First-principles data

When a nanosheet of Ti₄N₄Cl₃Br [Fmm2] (1 ML) is calculated with PBE0, the calculated energy gap is 2.3 eV.
We ran r2SCAN+rVV10 on ZnGeCl6 [C2] and found that its calculated energy gap is 2.9 eV.
When a sheet of monoclinic InSe [C2/m] (3 layers) is calculated with HSE06@PBE, the calculated energy gap is 2.0 eV. As measured, InSe (gamma, layered, R3m) has an optical gap of 1.9 eV (few layers, 2 layers, photoluminescence).
When CoSBr [Pmmn] is calculated with rev-vdW-DF2, the calculated energy gap is 0.0 eV.
When the α-GaN (101̄0) surface (11.2 Å slab) is calculated with revPBE+D3(BJ), the calculated energy gap is 1.6 eV. Experiment gives bulk GaN (wurtzite, P63mc) a band gap of 3.5 eV.
When a nanosheet of SbPO₄ [P2₁/m] (1 ML) is calculated with PBE+D3(BJ), the calculated energy gap is 4.4 eV.
We ran PBEsol on rock-salt TiN [Fm3̄m] and found that its calculated energy gap is 0.0 eV. Experiment gives TiN (Fm-3m) a band gap of 0 eV (rock-salt (B1), a metal, no gap).
When a sheet of AlBCO [P3m1] (2 layers) is calculated with LDA, the calculated energy gap is 0.6 eV.
When the LaNi₂B₂C (100) surface [I4/mmm] (5.7 Å slab) is calculated with r2SCAN+rVV10, the calculated energy gap is 0.0 eV.
We ran HSE06@PBE on the (010) surface of GeSi2N4 [P21/m] (7.5 Å film) and found that its calculated energy gap is 2.1 eV.
We ran PBE on the (10-10) surface of Mg2SnZn3S3Se3 [P31m] (18.1 Å film) and found that its calculated energy gap is 1.3 eV.
When the PtPdGe₂ (010) surface [Pmn2₁] (11.6 Å slab) is calculated with PBE, the calculated energy gap is 0.0 eV.
We ran LDA on the L12 MgAg₃ (111) surface (7.1 Å slab) and found that its calculated energy gap is 0.0 eV.
When the thortveitite-type Cd₂As₂O₇ (110) surface (10.9 Å slab) is calculated with PBE, the calculated energy gap is 1.9 eV.
When CsCl-type CsI is calculated with HSE06, the calculated energy gap is 4.7 eV. In the lab, it shows a band gap of 6.2 eV.
When CsCl-type LaMg is calculated with PBEsol, the calculated energy gap is 0.0 eV. In experiments on LaMg (Pm-3m), the band gap is 0 eV (a metal, no gap).
We ran r²SCAN on the Al₄P₃As (010) surface [Cm] (7.9 Å slab) and found that its calculated energy gap is 1.7 eV.
We ran HSE06@PBE on the (110) surface of HfSnS4 [Imma] (7.7 Å film) and found that its calculated energy gap is 1.8 eV.
When the NiCu₂ (110) surface [Fm3̄m] (5.6 Å slab) is calculated with r²SCAN, the calculated energy gap is 0.0 eV.
When the MgCdS₂ (112̄0) surface [R3m] (8.1 Å slab) is calculated with vdW-DF, the calculated energy gap is 2.6 eV.
We ran HSE06@PBE on a nanosheet of Bi₂Te₂Se [R3̄m] (thickness of 2 layers) and found that its calculated energy gap is 0.8 eV. In the lab, Bi2Te2Se (R-3m) shows a band gap of 0.3 eV (n-type).
When the (010) surface of Mg3Cu5 [Amm2] (6.0 Å film) is calculated with PBE, the calculated energy gap is 0.0 eV.
When the SiGe (001) surface [Pmma] (16.8 Å film with H-terminated surfaces) is calculated with HSE06@PBE, the calculated energy gap is 1.4 eV. Experimentally, Si0.5Ge0.5 (alloy, amorphous) has an optical gap of 1.43 eV (film, hydrogenated a-Si,Ge:H, about 50 at.% Ge, magnetron sputtered, Tauc plot).
When a nanosheet of GaS [P6̄m2] (1 ML) is calculated with HSE06@PBE, the calculated energy gap is 3.3 eV. When GaS (beta-GaS, hexagonal layered, P63/mmc) is measured, the band gap is 2.44 eV (few layers, 10.3 nm, spectroscopic imaging ellipsometry).